ZrRhAuZn [I-4m2, tetragonal] by r²SCAN → atomic volume 16.3 Å3/atom
KGeH3 [R3m] by r²SCAN → reciprocal of the direction-averaged inverse hole effective mass 0.517 m_0
NaKSe [R-3m] by MACE-MPA-0 (machine-learned potential) → ΔHf -0.67 eV atom⁻¹
BaSc2Mg [Fm-3m] by r²SCAN → ρ_calc 3.561 g/cm3, mean nearest-neighbour distance 3.365 Å, unit cell dimension a 7.770 Å, ⟨dNN⟩ (Sc site, 8-fold coordination) 3.365 Å
YO2 [C2/m] by DD-r2SCANH → computed smallest direct gap 7.069 eV
RbLiZnF6 [P312, trigonal], -0.75% uniaxial strain along [0001] by r²SCAN → computed energy gap 0.00 eV
MnRu2Al [R-3m, rhombohedral] by rev-vdW-DF2 → electronic density of states near the Fermi level (within about 0.4 eV) 0.455 states/eV per atom, maximum site-projected spin moment 2.390 Bohr magnetons
V3N [P6_322, hexagonal] by HSE06 → electronic density of states near the Fermi level (within about 0.2 eV) 0.654 states/eV per atom
Ti3Au [P4/mmm, tetragonal], -1% biaxial strain in the (001) plane by HSE06 → atomic volume 16.9 Å3/atom; vs experimental value: unstrained Ti3Au (Pm-3m): volume = 17.83 Å³/atom (diffraction)
Rb2SrSn2Se4 [C2/m] by GGA-PBEsol (remark: doubtful) → εs 16.4
Nb5Ni [Cmmm, orthorhombic] by r²SCAN → wavenumber of the lowest-lying optical phonon at the Brillouin zone centre (negative if imaginary) 92.81 cm⁻¹
Fe6ZnSi [P4/mmm, tetragonal] by PET-OMat-S (machine-learned potential) (remark: doubtful: it relaxed to a cell whose proportions differ from the given one's by over 8%) → wavenumber of the lowest-lying optical phonon at the Brillouin zone centre (negative if imaginary) 76.98 cm⁻¹